According to DFT-PBE, ordered W0.5Mo0.5N (P-6m2) (P-6m2 order with 62% unlike pairs) has a formation energy of -0.22 eV per atom.
At the DFT-PBE level, CrWN (P4/nmm) (-1% uniaxial strain along [110]) shows a density of states within about 0.2 eV of the Fermi level of 0.521 states/eV per atom, an energy relative to the unstrained cell of 2.091 meV/atom and a uniaxial stress, positive in tension of -6.178 GPa.
At the PET-OMAD-S (machine-learned potential) level, GaAlN2 (Pmc21) shows an energy relative to the Pm order of 2.102 meV/atom.
According to GW (G₀W₀@PBE), In3P2As (P3m1) (-0.75% biaxial strain in the (0001) plane) has a calculated smallest direct gap of 0.856 eV.
Experimentally, Ge0.25Si0.75 (diamond-type random alloy, Fd-3m) has a highest zone-centre phonon of 502 cm⁻¹ (film, 300 K, Raman scattering). At the DFT-PBEsol level, ordered Ge0.25Si0.75 (P-6m2) (remark: without LO-TO splitting) shows a highest zone-center phonon frequency of 491 cm⁻¹.
According to DFT-PBEsol, B2 tin antimonide has a formation energy of 0.09 eV per atom.
At the MACE-MPA-0 (machine-learned potential) level, silver tantalate (R-3c) shows a formation energy of -2.15 eV per atom.
According to DFT-r2SCAN, CuAu-ordered In0.5Ga0.5P (P-4m2) has a hole mass (harmonic mean over directions) of 0.198 m_e.
According to DFT-PBE, CuPt-ordered InAs0.5Sb0.5 (R3m) (remark: doubtful) has a density of states within about 0.2 eV of the Fermi level of 0.031 states/eV per atom.
According to DFT-PBEsol, ordered Ge0.5Sn0.5Si2N4 (P1) (+2.4% uniaxial strain along [100], other dimensions held) has a uniaxial stress, positive in tension of 9.763 GPa.
According to DFT (LDA), Al2SiO5 (C2/c) (remark: doubtful: it includes the strain energy of another functional's geometry) has an energy relative to the P-1 structure of 37.68 meV/atom.
According to DFT-PBE, PbSiGe2 (Pmm2) (+3% uniaxial strain along [100]) has an energy relative to the unstrained cell of 5.312 meV/atom and a uniaxial stress, positive in tension of 2.049 GPa.
According to DFT-PBEsol, Al2InCo6Fe3 (Immm) (-2.4% biaxial strain in the (001) plane) has a longest distance from In to its first shell of neighbours of 2.849 Å and a strain normal to the (001) plane of 1.657 %.
At the DFT (LDA) level, TiSO5 (Pnma) (+1.5% shear strain between [100] and [001]) shows a calculated smallest direct gap of 2.066 eV.
According to HSE06@PBE, NbLi2AsO6 (R-3) has a calculated smallest direct gap of 4.558 eV.
According to DFT-PBE, Cr4Sc2Si5 (Ibam) has a volume of 13.6 Å³ per atom.